DFT results

Within DFT (PBEsol), Ga3PAsSb (space group Cm, monoclinic) is found to have a mean atomic volume of 23.5 Å^3/atom. KScTi2O6 (space group P4/mmm, tetragonal) was studied in MACE-MPA-0+D3(BJ) (machine-learned potential), where its elastic constant C44 equals 35.22 GPa, its Poisson's ratio (Voigt–Reuss–Hill average) equals 0.335, its polycrystalline longitudinal sound velocity equals 8.345 km/s, its polycrystalline transverse sound velocity equals 4.153 km/s and its Debye temperature derived from elastic moduli equals 617.4 K. Ni3In2Sb2 (space group Cm, monoclinic) (-1.5% biaxial strain in the (010) plane) was studied in DFT (PBE), where its lattice parameter along the a axis equals 12.21 Å, its unit-cell parameter b equals 4.133 Å, its c-axis lattice parameter equals 5.212 Å, its density ρ equals 8.485 g/cm3, its average nearest-neighbor distance ⟨dNN⟩ equals 2.585 Å and its shortest Ni–neighbor distance in the first coordination shell equals 2.496 Å. ScLaSi2O7 (space group C2, monoclinic) was studied in DFT (LDA), where its theoretical band gap equals 4.63 eV. As measured, unstrained VC (cubic, Fm-3m) has a Poisson's ratio of 0.22. VC (vanadium monocarbide) (space group Fm-3m, cubic) (on the lattice of TaC) was studied in DFT (PBE), where its elastic constant C44 equals 138.7 GPa, its largest atomic spin magnetic moment equals 0.000 μB, its Poisson's ratio (Voigt–Reuss–Hill average) equals 0.132, its polycrystalline longitudinal sound velocity equals 7.060 km/s, its polycrystalline transverse sound velocity equals 4.598 km/s and its Debye temperature derived from elastic moduli equals 670.7 K. Within DFT (r2SCAN), rock-salt lead sulphide (-1.2% uniaxial strain along [001]) is found to have a min. optical phonon freq. at Γ (imag. as negative) of 62.96 1/cm. ordered Hf0.5Zr0.5O2 (space group P-421m, tetragonal) was studied in HSE06+D3(BJ), where its theoretical minimum direct band gap equals 5.488 eV. BaSrTa2O6 (space group Amm2) was studied in DFT (PBE) (remark: doubtful: it includes the strain energy of another functional's geometry), where its enthalpy of formation equals -2.69 eV per atom. InS (indium(II) sulfide) (space group P63/mmc, hexagonal) (on the lattice of InSe) was studied in rev-vdW-DF2, where its bulk modulus B0 equals 9 GPa. In the lab, unstrained Te (P3121) shows a band gap of 0.33 eV. Within DFT (r2SCAN), trigonal tellurium (space group P3221, trigonal) (-1.6% uniaxial strain along [11-20]) (remark: doubtful: so small a gap may close between the k-points) is found to have a theoretical band gap of 0.09 eV. GeCP2H5I3 (space group Amm2) was studied in LAK (remark: doubtful: it includes the strain energy of another functional's geometry), where its enthalpy of formation equals 0.02 eV per atom. Within PBE0, CsRbNaScF6 (space group P4/nmm, tetragonal) (remark: doubtful: it includes the strain energy of another functional's geometry) is found to have an energy relative to the ordered F-43m structure of -2.416 meV atom⁻¹.